With GGA-PBEsol, we obtain for a (001) slab of KSbSe2 (#13) (thickness t = 18.8 Å) a calculated band gap Eg of 0.97 eV. Calculations on a (11-20) slab of bismuth antimonide (BiSb) (#160) (thickness t = 11.0 Å) with TPSS yield an E_vac − E_CBM of 4.25 eV. Calculations on a (101) slab of CuAl2-type AgIn2 (thickness t = 11.2 Å) with PET-MAD-S 1.6 (machine-learned potential) yield a γ_surf of 0.56 J m-2. With GGA-PBE, we obtain for a neutral Te-on-Ge antisite (site 4 of 4) in Ge4STe3 (Pm) (32-atom cell, from the pure elements) a defect formation energy of 1.19 eV. Calculations on NaYBi (#139) with GGA-PBE (remark: doubtful: it includes the strain energy of another functional's geometry) yield a ΔEf of -0.44 eV per atom. Calculations on a (11-20) slab of ordered Mg0.5Zn0.5O (#160) (thickness t = 4.9 Å) with PBE+D3(BJ) yield a valence band maximum below the vacuum level of 5.53 eV. Calculations on a (100) slab of NbReSi4 (#12) (thickness t = 4.0 Å) with GGA-PBEsol yield an electronic density of states near the Fermi level (within about 0.2 eV) of 0.993 states/eV per atom. Calculations on the neutral S vacancy (V_{S}) (next to 4 Cd) in Cd5HgS2Se4 (#156) (vs. pure elements, 36 atoms/cell) with GGA-PBE yield a defect formation energy of 2.50 eV. Calculations on a (001) slab of MoAl12 (#204) (thickness t = 11.3 Å) with SevenNet-0 (machine-learned potential) yield a γ_surf of 0.76 J m-2. With SCAN, we obtain for neutral interstitial Sb (Sb_{i}) in nisbite (nickel diantimonide) (calculated in a cell of 24 atoms) an electronic density of states near the Fermi level (within about 0.4 eV) of 0.434 states/eV per atom. Calculations on a (110) slab of CoFe3 (#123) (thickness t = 7.9 Å) with GGA-PBE (remark: doubtful: it includes the strain energy of another functional's geometry) yield a γ_surf of 2.41 J m-2. Calculations on the (0001) surface of corundum-type In2O3 (R-3c) (12.3 Å film) with rev-vdW-DF2 yield a calculated lowest direct bandgap of 1.171 eV. Measurements on bulk In2O3 (Ia-3) find a band gap of 2.95 eV (ceramic, diffuse reflectance). Calculations on a neutral Ga vacancy (next to 1 As and 3 Sb) in Ga3AlAs2Sb2 (P3m1) (32-atom cell) with LDA (remark: doubtful) yield an electronic density of states near the Fermi level (within about 0.4 eV) of 0.198 states/eV per atom. With HSE06@PBE, we obtain for a neutral S-on-Se antisite in Pb4SSeTe2 (Pmm2) (32-atom cell) a calculated largest Eg near the Fermi energy of 0.734 eV and a calculated energy gap between occupied and unoccupied states of 0.734 eV. With PET-OMAD-S (machine-learned potential), we obtain for the (11-20) surface of CdZn4Se5 (R3m) (8.1 Å film) a γ_surf of 0.35 J m-2. With r²SCAN, we obtain for La2Mn3AuSi4 (#21) an electronic density of states near the Fermi level (within about 0.4 eV) of 0.438 states/eV per atom, a spin polarization P close to the Fermi level of -5.93 % and a largest single-site spin moment (m_max) of 3.495 μ_B. With GGA-PBEsol, we obtain for the neutral Fe vacancy (V_{Fe}) in FePtPd2Ni4 (#25) (-0.5% biaxial strain in the (010) plane ({100} in the parent tetragonal cell), 32-atom supercell, referenced to the pure elements) a defect formation energy of 1.88 eV. Calculations on Pd at the Li position (Pd_{Li}) (site 2 of 2) in Li2TaNbO6 (#146) (1 in every 8 substituted) with LAK (remark: doubtful: it includes the strain energy of another functional's geometry) yield a substitution energy of 5.27 eV. Calculations on a (010) slab of ordered Bi2S1.5Te1.5 (#8) (thickness t = 8.4 Å) with LDA (remark: doubtful: it includes the strain energy of another functional's geometry) yield a γ_surf of 0.65 J m-2. With GGA-PBE, we obtain for a sheet of InI (Cmcm) (3 layers) an E_vac − E_CBM of 3.09 eV. Calculations on a film, in (001) orientation, of CuAl5 (roughly 13 Å in thickness, a {111} face of the cubic parent, outermost aluminum substituted with magnesium) with LDA yield a work function of 3.66 eV. With GGA-PBEsol, we obtain for Ge at the Al position (Ge_{Al}) in LiRhAl2 (#225) (1 in every 16 substituted) an electronic density of states near the Fermi level (within about 0.4 eV) of 0.364 states/eV per atom. With MACE-MPA-0+D3(BJ) (machine-learned potential), we obtain for β-zinc pyrophosphate (#12) an atomic volume of 10.9 Å³ per atom. In experiments on Zn2P2O7 (C2/c), the volume is 10.96 Å³/atom (diffraction). With optB88-vdW, we obtain for a (010) slab of NiCu5 (#65) (thickness t = 21.2 Å) (remark: doubtful: it includes the strain energy of another functional's geometry) a γ_surf of 1.83 J m-2.